Computed values

band alignment in G0W0 (on r2SCAN's bands) predicts that the (001) face of CsMgScSe2S [P2_1/m] (remark: about 1.6 eV more on a face of like energy) has an ionisation energy by G0W0 at the most stable face of 3.85 eV and an electron affinity by G0W0 of 0.22 eV.
DFT (r2SCAN) predicts that SrSnAs2 [R-3m] has a calculated band gap of 0.00 eV.
DFT (r2SCAN) gives PbZrO3 [Pnma] a calculated least direct gap of 3.12 eV.
r2SCAN+rVV10 predicts that SrTh3RuS3 [Pm-3m] has a density of 8.38 g/cm³, an energy above competing phases of 77 meV/atom, a cohesive energy of 6.33 eV/atom and a states at Fermi level of 1.09 per eV per atom.
vdW-DF3-opt2 gives Ba3SbTe [P3m1] a net moment of 0.00 μB/atom.
the study of doping limits (r2SCAN+rVV10, against HSE06's band edges) gives InTe (indium monotelluride) [P-6m2] a p-type doping limit above the valence-band top of -0.70 eV.
r2SCAN+rVV10 gives NiPt2AgAu [Cmmm] a shear modulus of 59 GPa and a Young's modulus of 162 GPa.
When BiTaO4 (P-1) is measured, the band gap is 3.06 eV (powder, UV-vis diffuse reflectance). hybrid DFT (HSE06) predicts that BiTaO4 (bismuth tantalate) [Pnna] has a calculated least direct gap of 4.49 eV and a calculated band gap with spin-orbit coupling of 4.18 eV.
an optimally tuned hybrid (PBE-based) gives CsSbSe2 [P-1] a tuned share of exact exchange at short range of 31.3 % and a spread of the Wannier function that it's tuned on of 2.92 Å².
r2SCAN+rVV10 gives a neutral Bi-site vacancy in Y2Bi4O8Te [P4/mmm] (remark: unsure) a change of the net moment by a vacancy of 0.00 μB.
DFT (r2SCAN) gives the (0001) face of AlNb3O6 [P6_322] a surface energy of 1.53 J/m2.
hybrid DFT (HSE06) predicts that Bi3Ga5O12 [P1] has a calculated least direct gap of 3.64 eV.
DFT (r2SCAN) gives the (101) surface of Ag2Al2TeS3 [C2] a surface energy of 0.49 J/m2.
r2SCAN+rVV10 gives the (001) face of Ba5Ru2O9(O2) [C2/c] a surface energy of 0.90 J/m2.
Experimentally, NaCuHfSe3 (P21/m) has a band gap of 1.3 eV (powder, diffuse reflectance). hybrid DFT (HSE06) gives NaCuHfSe3 [Pnma] a calculated least direct gap of 1.13 eV and a calculated band gap with spin-orbit coupling of 1.11 eV.
DFT (r2SCAN) gives NaAc3CdO6 [R-3c] a density of 8.57 g/cm³, an energy above competing phases of 5 meV/atom and a cohesive energy of 5.58 eV/atom.
DFT (r2SCAN) gives the (310) face of Sr12Ga8Al6O32Te [I-4] a surface energy of 0.97 J/m2.
DFT (r2SCAN) predicts that NaBi [P4/mmm] has a bulk modulus of 32 GPa.
Experiment gives LiGaO2 (orthorhombic, point group mm2, Pna21) a density of 4.187 g/cm³ (single crystal). r2SCAN+rVV10 gives LiGaO2 [Pnma] a density of 5.33 g/cm³, an energy above competing phases of 41 meV/atom and a cohesive energy of 4.80 eV/atom.
DFT (r2SCAN) gives ThCoSi3 [I4mm] a density of 7.63 g/cm³, an energy above competing phases of -19 meV/atom, a cohesive energy of 5.57 eV/atom and a states at Fermi level of 0.31 per eV per atom.
r2SCAN0 predicts that Lu5CdSc5SiO18 [P1] has an energy of formation of -3.62 eV/atom.
DFT (r2SCAN) predicts that Na6LaSb3 [R-3m] has a net moment of 0.00 μB/atom.
As measured, Ta (P-421m) has a volume of 18.41 Å³/atom (diffraction). r2SCAN+rVV10 predicts that Ta (tantalum metal) [Pm-3n] has a volume of 18.3 Å³/atom.
DFT (r2SCAN) gives Ba2LaV2O7 [I4/mmm] a shear modulus of 70 GPa and a Young's modulus of 181 GPa.
r2SCAN+U predicts that a neutral Ti-site vacancy in Lu3TiO6 [Ia-3] has a change of the net moment by a vacancy of -4 μB.
hybrid DFT (HSE06) gives Ni4Cu7Zn [P6_3] a calculated band gap of 0.00 eV.
r2SCAN+rVV10 gives pyrite-type MgSe2 a net moment of 0.00 μB/atom.
DFT (r2SCAN) gives Tl2W2O7 [P2_1/c] a density of 8.71 g/cm³, an energy above competing phases of -20 meV/atom and a cohesive energy of 5.63 eV/atom.
DFT (r2SCAN) predicts that Li7Nb9O18 [Cm] has a density of 5.43 g/cm³, an energy above competing phases of 165 meV/atom and a cohesive energy of 6.01 eV/atom.
DFT (r2SCAN) gives Heusler Ru2HfSn a shear modulus of 123 GPa and a Young's modulus of 310 GPa.
r2SCAN+rVV10 predicts that PdCu2Sn2 [I4/mmm] has a net moment of 0.00 μB/atom.
r2SCAN+rVV10 gives HfPd2Hg [P4/nmm] a net moment of 0.00 μB/atom.